Calculated properties

Calculations on monoclinic lanthanum cobalt rhodium oxide La2CoRhO6 in C2/m, #12 with r2SCAN+U yield a mean atomic volume of 12.3 Å^3/atom.

Calculations on monoclinic tantalum vanadium carbide Ta4VC5 in C2/m, #12 (without spin polarization) with r2SCAN+rVV10 yield a mean atomic volume of 10.7 Å^3/atom.

Calculations on IrSBr in C2/m with r2SCAN+rVV10 yield a mean atomic volume of 21.3 Å^3/atom.

With DFT (r2SCAN), we obtain for tetragonal strontium rhodium arsenide SrRh4As3 in P4/mmm, #123 a mean atomic volume of 18.1 Å^3/atom.

With r2SCAN+rVV10, we obtain for monoclinic Zn(HSeO3)2·2H2O in P2_1/c, #14 a mean atomic volume of 10.2 Å^3/atom. Experimentally, it has a volume of 10.73 Å³/atom (diffraction).

With r2SCAN+rVV10, we obtain for SiO2 in I4/mcm a mean atomic volume of 12.3 Å^3/atom. In the lab, SiO2 (P3221) shows a volume of 12.57 Å³/atom (diffraction).

With DFT (r2SCAN), we obtain for tetragonal O4Te3U4 in I4/mmm, #139 a mean atomic volume of 21.2 Å^3/atom.

Calculations on RbSrBi in P4/nmm with DFT (PBE) yield a mean atomic volume of 49.0 Å^3/atom.

With r2SCAN+U, we obtain for monoclinic cobalt manganese fluoride CoMn2F6 in P2/m, #10 a mean atomic volume of 12.5 Å^3/atom.

With r2SCAN+U, we obtain for Tl2CrCl5 in P4/mmm a mean atomic volume of 28.9 Å^3/atom.

With r2SCAN+rVV10, we obtain for orthorhombic CoCs4O2Te in Immm, #71 a mean atomic volume of 46.8 Å^3/atom.

Calculations on TiCoAs in P-62m with DFT (r2SCAN) yield a mean atomic volume of 13.4 Å^3/atom.

Calculations on Li3LaI6 in C2 with r2SCAN+rVV10 yield a mean atomic volume of 34.4 Å^3/atom.

Calculations on cubic Mg-Bi compound Mg4Bi3 in I-43d, #220 with r2SCAN+rVV10 yield a mean atomic volume of 25.6 Å^3/atom.

With r2SCAN+U, we obtain for rhombohedral barium nickel cobalt oxide BaNiCo3O8 in R-3m, #166 a mean atomic volume of 13.6 Å^3/atom.

Calculations on monoclinic BrDy3I2S3 in C2/m, #12 with DFT (PBE) yield a mean atomic volume of 33.8 Å^3/atom.

With r2SCAN+rVV10, we obtain for tetragonal cesium lithium bromide Cs2LiBr3 in I-4m2, #119 a mean atomic volume of 33.9 Å^3/atom.

With DFT (r2SCAN), we obtain for C15 Au2Na a mean atomic volume of 20.1 Å^3/atom. As measured, Au2Na (Fd-3m) has a volume of 20.16 Å³/atom (diffraction).

With r2SCAN+U, we obtain for tetragonal vanadium oxide V7O8 in I-42m, #121 a mean atomic volume of 10.3 Å^3/atom.

With DFT (r2SCAN), we obtain for hexagonal lithium copper silicide LiCuSi in P6_3/mmc, #194 a mean atomic volume of 12.8 Å^3/atom.

With DFT (PBE), we obtain for Ag2BaO2 in I41/amd a mean atomic volume of 19.3 Å^3/atom.

With DFT (r2SCAN), we obtain for orthorhombic lithium silver oxide LiAgO2 in F222, #22 a mean atomic volume of 11.0 Å^3/atom.

With DFT (r2SCAN), we obtain for orthorhombic rubidium protactinium fluoride RbPaF6 in Cmme, #67 a mean atomic volume of 18.0 Å^3/atom. In the lab, RbPaF6 (Cmme) shows a volume of 17.73 Å³/atom (diffraction).

With r2SCAN+rVV10, we obtain for monoclinic O8P2Pb3 in C2/m, #12 a mean atomic volume of 14.9 Å^3/atom. In the lab, O8P2Pb3 (C2/c) shows a volume of 13.91 Å³/atom (298 K, diffraction).

With r2SCAN+D3, we obtain for tetragonal copper gold tantalum telluride Cu2AuTaTe4 in P-42m, #111 a mean atomic volume of 26.9 Å^3/atom.

With DFT (r2SCAN), we obtain for hexagonal rubidium osmium oxide Rb2OsO4 in P6_3/mcm, #193 a mean atomic volume of 17.8 Å^3/atom.

Calculations on tetragonal Ti-W-In compound Ti3W15In2 in P4/mmm, #123 with DFT (r2SCAN) yield a mean atomic volume of 16.5 Å^3/atom.

With DFT (r2SCAN), we obtain for CaTh3O6 in R-3m a mean atomic volume of 17.3 Å^3/atom.

Calculations on Mn2Zn4As2Te3 in I-4m2 with r2SCAN+rVV10 yield a mean atomic volume of 24.3 Å^3/atom.

With DFT (r2SCAN), we obtain for tetragonal manganese cobalt antimonide MnCoSb in P4/nmm, #129 a mean atomic volume of 16.8 Å^3/atom.

With DFT (r2SCAN), we obtain for tetragonal LiO2Y a mean atomic volume of 12.8 Å^3/atom. As measured, LiO2Y (P21/c) has a volume of 12.87 Å³/atom (diffraction).

With r2SCAN+U, we obtain for triclinic lutetium chromium oxide Lu2Cr3O12 in P1, #1 a mean atomic volume of 17.4 Å^3/atom.